Within SCAN, SnCdO2 (space group P4mm) is found to have a theoretical band gap of 0.92 eV.
Within DFT-PBE, SnGeO$_4$ (space group P2$_1$/c, No. 14) (biaxial ε$_∥$ = +3%, (001) plane) (remark: doubtful) is found to have an energy relative to the unstrained cell of 15.69 meV/atom.
Within PBE+D3(BJ), TiSnS$_2$Se$_2$ (space group Pm, No. 6) is found to have a volume of 22.3 Å³ per atom.
Within DFT (LDA), Ge$_2$SbGaTe$_5$ (space group P3m1, No. 156) ((0001) in-plane biaxial strain of +1.6%, no out-of-plane cell relaxation) is found to have a density of states within about 0.2 eV of the Fermi level of 0.268 states/eV per atom, an energy relative to the unstrained cell of 4.664 meV/atom and a mean in-plane stress, positive in tension of 1.764 GPa.
A 2D sheet of WSeTe (biaxial in-plane strain ε = +1.5%) was studied in DFT-PBEsol (remark: doubtful), where its ionization energy equals 4.73 eV.
Ba$_2$FeVO$_6$ (space group Pmm2, No. 25) (uniaxial strain ε = -0.8% along [100]) was studied in DFT-PBEsol, where its lattice constant a equals 3.847 Å, its lattice constant b equals 8.082 Å, its lattice constant c equals 3.995 Å, its density equals 6.383 g/cm³, its mean distance to the nearest neighbour equals 2.037 Å and its shortest distance from V to its first shell of neighbours equals 1.712 Å.
Within DFT-PBEsol, cubic perovskite barium zirconium oxide (at 6 gigapascals) is found to have a lattice constant a of 4.143 Å, a density of 6.457 g/cm³, a mean distance to the nearest neighbour of 2.243 Å and a mean distance from the Ba site to its 12 nearest neighbours of 2.930 Å. In the lab, BaZrO3 (Pm-3m) at ambient pressure shows a = 4.19 Å. In the lab, BaZrO3 (cubic, Pm-3m) at ambient pressure shows a density of 6.26 g/cm³ (theoretical (X-ray) density).
AlB$_7$As$_8$ (space group Imm2, No. 44) was studied in PBE+D3(BJ), where its volume equals 18.5 Å³ per atom.
A 2D sheet of SnSeTe was studied in DFT-PBEsol, where its lowest optical phonon at the zone centre (negative if imaginary) equals 33.92 cm⁻¹.
Within DFT-r2SCAN, Ga$_2$AlAs$_3$ (space group I$\bar{4}$m2, No. 119) is found to have a theoretical band gap of 1.42 eV.
Within DFT-r2SCAN, wurtzite aluminium nitride is found to have an elastic Debye temperature of 967.7 K. Experimentally, it has a Debye temperature of 967 K (from elastic constants, from the measured elastic constants of Gerlich).
Within PET-OMat-S (machine-learned potential), Cd$_2$Zn$_2$S$_3$Se (space group P3m1, No. 156) is found to have an elastic constant C44 of 18.88 GPa, a Poisson's ratio (Hill average) of 0.326, a longitudinal speed of sound in a polycrystal of 4.311 km/s, a transverse speed of sound in a polycrystal of 2.192 km/s and an elastic Debye temperature of 253.6 K.
Within PET-OMat-S (machine-learned potential), Hf$_2$Ti$_2$NbN$_5$ (space group I4mm, No. 107) is found to have a volume of 10.8 Å³ per atom.
Within HSE06@PBE, BAl$_5$As$_6$ (space group Pmm2, No. 25) is found to have a theoretical band gap of 1.60 eV.
Within DFT-r2SCAN, elemental iron (space group I4/mmm, No. 139) (biaxial ε$_∥$ = -1%, (001) plane) is found to have a volume of 11.2 Å³ per atom. In the lab, unstrained Fe (Im-3m) shows a volume of 11.64 Å³/atom (10 K, diffraction).
BaSrHfZrO$_6$ (space group P4/nmm, No. 129) was studied in DFT-HSE06, where its theoretical band gap equals 4.95 eV.
Ag$_2$FBr (space group P4/nmm, No. 129) was studied in PBE+D3, where its electron effective mass equals 0.28 electron masses.
Co7Ni (space group Pmm2) (-1.5% biaxial strain in the (001) plane) was studied in DFT-PBEsol, where its density of states within about 0.2 eV of the Fermi level equals 0.789 states/eV per atom, its spin polarisation near the Fermi level equals -58.70 %, its largest spin moment on one atom equals 1.573 μB, its energy relative to the unstrained cell equals 6.774 meV/atom and its mean in-plane stress, positive in tension equals -7.154 GPa.
Within Stillinger-Weber (force field), 2H-zinc monoselenide ((0001) in-plane biaxial strain of +1.5%, no out-of-plane cell relaxation) is found to have an energy relative to the unstrained cell of 4.726 meV/atom and a mean in-plane stress, positive in tension of 2.218 GPa.
CsK$_2$V$_8$O$_{17}$ (space group Cm, No. 8) was studied in PBE+U, where its largest spin moment on one atom equals 1.840 μB.
Within DFT-PBE, NiRuCuAl (space group F$\bar{4}$3m, No. 216) is found to have a density of states within about 0.2 eV of the Fermi level of 1.159 states/eV per atom, a mean Fermi velocity of 1.939 10⁵ m/s, a spin polarisation near the Fermi level of -61.01 % and a largest spin moment on one atom of 0.564 μB.
Within DFT-PBE, Fe$_2$CoNi$_5$ (space group Pmmm, No. 47) is found to have a volume of 11.1 Å³ per atom.
aluminum orthotantalate (space group Cmmm, No. 65) was studied in GW (G0W0 from LDA), where its theoretical smallest direct gap equals 3.680 eV.
Within MACE-MPA-0 (machine-learned potential), PbTi2ZrO6 (space group I-42m) is found to have a lowest optical phonon at the zone centre (negative if imaginary) of -193.8 cm⁻¹.